When beta-tridymite SiO$_2$ [P6$_3$/mmc] is calculated with HSE06, the calculated smallest valence-to-conduction band gap at the same k-point is 7.186 eV. Experiment gives SiO2 (P42/mnm) an optical gap of 8.75 eV (single crystal, 290 K, optical absorption threshold).
When ZrTaPt$_8$ [Cmmm] is calculated with r2SCAN, the electronic DOS in a window of about ±0.2 eV centered on the Fermi energy is 0.959 states/eV per atom.
We ran GFN1-xTB (tight binding) on 2H-GeC (-1.5% isotropic strain within the (0001) plane) and found that its calculated band gap is 3.10 eV.
We ran SCAN+rVV10 on ScSbSeTe$_2$ [R3m] and found that its V/N is 29.0 Å^3/atom.